Computed values

With GGA-PBEsol, we obtain for CdHg2Zn2Te5 (space group R3m, rhombohedral) an elastic constant C44 of 14.92 GPa, a Voigt-Reuss-Hill Poisson ratio ν_VRH of 0.332, a polycrystalline longitudinal elastic wave velocity v_l of 3.143 km s⁻¹, a polycrystalline shear wave velocity of 1.576 km s⁻¹ and a θ_D from the mean sound velocity of 166.2 K.

With PET-OMAD-S (machine-learned potential), we obtain for Ag2ZnSiSe4 (space group Pc, monoclinic) an arithmetic mean of the Voigt and Reuss shear moduli of 16.67 GPa, a Young's modulus (Voigt–Reuss–Hill average) of 45.62 GPa, a maximum zone-centre phonon frequency ω_max of the modelled cell of 406.8 cm-1, a Voigt-Reuss-Hill Poisson ratio ν_VRH of 0.368, a polycrystalline longitudinal elastic wave velocity v_l of 3.804 km s⁻¹ and a polycrystalline shear wave velocity of 1.738 km s⁻¹.

With r²SCAN, we obtain for CdB (space group R-3m, rhombohedral) (fixed MgB cell) a ⟨d_NN⟩ of 2.198 angstrom and an average distance from the Cd site to its 6 nearest neighbors of 2.596 angstrom.

Calculations on Ta3HfC4 (space group Pmmm, orthorhombic) (fixed Ta3TiC4 cell) with GGA-PBEsol yield a ρ(300 K) of 14.2 μΩ cm.

Calculations on laitakarite (Bi4Se2S) (under an applied pressure of 1.5 GPa) with r2SCAN+D3(BJ) yield a lowest optical-branch frequency at the BZ center (negative for an imaginary mode) of 27.09 cm-1.

Calculations on InAlSe2Te (space group Cm, monoclinic) (+0.8% isotropic strain within the (001) plane) with HSE06+D3(BJ) yield a strain energy of 1.218 meV/atom and a mean biaxial stress (tension positive) of 0.999 GPa.

Calculations on TlInCd2F4Cl2 (space group I4mm, tetragonal) with r2SCAN+SOC yield a V/N of 21.1 Å^3/atom.

With GGA-PBEsol, we obtain for ZrTi2AlIn2 (space group I4/mmm, tetragonal) a lowest optical-branch frequency at the BZ center (negative for an imaginary mode) of 78.86 cm-1.

Calculations on ordered Mg0.25Hg0.75S (space group P-4m2, tetragonal) with PET-MAD-S 1.6 (machine-learned potential) yield a ΔE_f of -0.58 eV atom⁻¹.

With HSE, we obtain for BaSnO2 (space group Pmmn, orthorhombic) a calculated lowest direct band-gap energy E_dir of 2.232 eV.

Experiment gives unstrained CuGaS2 (chalcopyrite, I-42d) a highest zone-centre phonon of 372 cm⁻¹ (Raman spectroscopy). With HSE, we obtain for chalcopyrite CuGaS2 (space group I-42d, tetragonal) (-1.5% isotropic strain within the (001) plane) (remark: without LO-TO splitting) a highest Γ-point phonon frequency of 371 cm-1.

With r2SCAN+SOC, we obtain for TaNb2SiC4 (space group P3m1, trigonal) (under an applied pressure of 4.5 GPa) a calculated E_g of 0.00 eV.

Calculations on Mg2CuAu4 (space group I4/mmm, tetragonal) with r2SCAN+rVV10 yield a V/N of 17.4 Å^3/atom.

With GGA-PBEsol, we obtain for Ba3OSe2 (space group P-3m1, trigonal) (remark: without LO-TO splitting) a highest Γ-point phonon frequency of 261 cm-1.

With GGA-PBEsol, we obtain for TiRh4Pt (space group F-43m, cubic) a V/N of 14.8 Å^3/atom.

With MACE-MPA-0 (machine-learned potential), we obtain for SrCaHgGe (space group I-4m2) (remark: doubtful) an energy relative to the composition-weighted average of Sr2HgGe and Ca2HgGe in their Fm-3m forms of 13.72 meV/atom.

Calculations on BaAg2P2 (space group I4/mmm, tetragonal) with rSCAN yield a density of states within about 0.2 eV of the Fermi energy of 0.224 states/eV per atom.

With r²SCAN, we obtain for merenskyite (PdTe2) (uniaxial [11-20] strain of +2%) (remark: without LO-TO splitting) a highest Γ-point phonon frequency of 178 cm-1.

Calculations on Al2Se5 (space group I4/m, tetragonal) (uniaxial [100] strain of +2%) with r²SCAN yield a V/N of 25.8 Å^3/atom.

With PET-MAD-S 1.6 (machine-learned potential), we obtain for In3GaAsSb3 (space group R3m, rhombohedral) (fixed In3GaPSb3 cell) (remark: without LO-TO splitting) a highest Γ-point phonon frequency of 219 cm-1.

With r²SCAN, we obtain for Ca3SeC3 (space group Cmmm, orthorhombic) a ΔE_f of -0.78 eV atom⁻¹.

Calculations on Cd4S2SeTe (space group I-4, tetragonal) with GGA-PBEsol yield a ΔE_f of -0.54 eV atom⁻¹.

Calculations on Rb2HOCl (space group P21/m) with r²SCAN yield a lowest optical-branch frequency at the BZ center (negative for an imaginary mode) of 43.37 cm-1, a one-third of the trace of the high-frequency dielectric tensor of 2.319 and a long-wavelength index of refraction (isotropic average) of 1.523.

With rSCAN, we obtain for Cs2HgTe (space group Fm-3m, cubic) (remark: doubtful: it includes the strain energy of another functional's geometry) a ΔE_f of -0.88 eV atom⁻¹.